Simulation summary

At the PET-MAD-S 1.6 (machine-learned potential) level, K2MgF4 (I4/mmm) shows a volume of 14.7 Å³ per atom. According to GW (G0W0@PBE), InGa3N4 (P3m1) (+1% biaxial strain in the (0001) plane, other dimensions held) has a calculated smallest direct gap of 1.164 eV. In experiments on InGa3N4 (alloy, P63mc), the band gap is 2.55 eV (film, 105 nm, 295 K, optical transmission). At the GW (G0W0@PBE) level, cubic BAs (#216) (on the lattice of BP) shows a calculated smallest direct gap of 4.390 eV. Experiment gives unstrained BAs (F-43m) a smallest direct gap of 4.12 eV (298 K, ellipsometry). According to DFT-PBEsol, orthorhombic AlInPSb (#25) (+2.4% uniaxial strain along [001]) has an energy relative to the unstrained cell of 2.661 meV/atom and a uniaxial stress, positive in tension of 1.356 GPa. At the WC level, CuPt-ordered Ga2PAs (+2% biaxial strain in the (0001) plane) (remark: without LO-TO splitting) shows a highest zone-center phonon frequency of 351 cm⁻¹. At the WC level, AuLi2AsS4 (P-42m) shows a calculated smallest direct gap of 0.360 eV. At the vdW-DF2 level, monoclinic Li2AgNaH8N4 (#5) (+3.6% uniaxial strain along [001], other dimensions held) shows a hole mass (harmonic mean over directions) of 1.742 m_e. According to DFT-r2SCAN, tetragonal perovskite TiBaO3 has a calculated band gap of 2.23 eV. When it is measured, the band gap is 3.3 eV. According to DFT-PBE, WN (P63mc) has a volume of 11.8 Å³ per atom. In experiments on WN (P-6m2), the volume is 10.23 Å³/atom (diffraction). At the DFT-PBE level, tetragonal TiZrPb2O6 (#123) (at 6 GPa) shows a hole mass (harmonic mean over directions) of 0.451 m_e. At the DFT-PBEsol level, orthorhombic CoFe4 (#69) shows a calculated band gap of 0.00 eV. According to GFN1-xTB (tight binding), wurtzite GaN (+1% uniaxial strain along [1-100]) has a lowest optical phonon at the zone centre (negative if imaginary) of 96.86 cm⁻¹. According to DFT-PBEsol, A15 AlV3 has a density of states within about 0.2 eV of the Fermi level of 1.937 states/eV per atom. At the DFT-PBE level, rhombohedral FeLi3F6 (#148) shows a formation energy of -2.65 eV per atom. According to DFT-PBEsol, hexagonal Lu (#194) (+1% biaxial strain in the (0001) plane) has a volume of 28.0 Å³ per atom. Experiment gives unstrained Lu (P63/mmc) a volume of 29.69 Å³/atom (diffraction). At the PW91 level, orthorhombic AlGaN2 (#31) (+3% biaxial strain in the (100) plane, other dimensions held) shows a calculated band gap of 2.44 eV. According to DFT-r2SCAN, rhombohedral Tl3AsSe3 (#160) (at 3 GPa) has a calculated band gap of 0.50 eV. In experiments on Tl3AsSe3 (R3m) at ambient pressure, the band gap is 1.3 eV. According to DFT-PBEsol, D022 TiAl3 (I4/mmm) has a lattice constant a of 3.816 Å, a lattice constant c of 8.557 Å, a density of 3.434 g/cm³ and a mean distance to the nearest neighbour of 2.698 Å. Measurements on it find a = 3.848 Å (tetragonal) and a density of 3.4 g/cm³. At the DFT-PBE level, tetragonal Al3Ta (#139) shows a density of states within about 0.2 eV of the Fermi level of 0.391 states/eV per atom. At the DFT-PBEsol level, ZnTe (P63mc) (at 2 GPa) shows a volume of 26.9 Å³ per atom. Experiment gives ZnTe (F-43m) at ambient pressure a volume of 28.22 Å³/atom (diffraction). At the revPBE level, orthorhombic Nb2CN (#44) (remark: doubtful: it includes the strain energy of another functional's geometry) shows an energy relative to the P4/nmm order of -10.17 meV/atom. At the PBE+U level, Bi2TiAlO6 (R3) shows a density of states within about 0.2 eV of the Fermi level of 0.327 states/eV per atom. According to RPBE, FeCo2Ni (P4/mmm) has a volume of 11.6 Å³ per atom. At the DFT-PBE level, α-AlAsO4 (+2% biaxial strain in the (0001) plane) shows a lattice constant a of 5.240 Å, a lattice constant c of 11.38 Å, a density of 3.055 g/cm³, a mean distance to the nearest neighbour of 1.721 Å, a shortest distance from As to its first shell of neighbours of 1.708 Å and a longest distance from As to its first shell of neighbours of 1.712 Å. In the lab, unstrained AlAsO4 (P3121) shows a density of 3.25 g/cm³. In the lab, unstrained AlAsO4 (hexagonal, P3121) shows a = 5.04, c = 11.24 Å. At the HSE06@PBE level, monoclinic GeSi2O6 (#5) (+2% biaxial strain in the (001) plane) shows a calculated band gap of 6.62 eV. At the DFT-PBEsol level, Hf2TiCN2 (I4mm) (+1% biaxial strain in the (001) plane) shows a lattice constant a of 3.185 Å, a lattice constant c of 13.28 Å, a density of 10.97 g/cm³, a mean distance to the nearest neighbour of 2.159 Å, a shortest distance from Hf to its first shell of neighbours of 2.164 Å and a longest distance from Hf to its first shell of neighbours of 2.337 Å. According to r²SCAN+rVV10, hcp Fe (remark: without LO-TO splitting) has a highest zone-center phonon frequency of 344 cm⁻¹. According to DFT-PBEsol, TaNbC2 (R-3m) (+1% uniaxial strain along [11-20]) has a mean transverse strain of -0.240 %. According to WC, Sr2TiRuO6 (P4/mbm) (+1% biaxial strain in the (001) plane) has a calculated band gap of 0.00 eV. According to DFT-PBE, orthorhombic Ru2CaBaO6 (#38) has a calculated band gap of 0.00 eV. At the DFT (LDA) level, rhombohedral SbInSe2Te (#160) (remark: doubtful: it includes the strain energy of another functional's geometry) shows a formation energy of -0.27 eV per atom. At the DFT-r2SCAN level, tetragonal GaLi4Ni5 (#83) shows a volume of 10.9 Å³ per atom.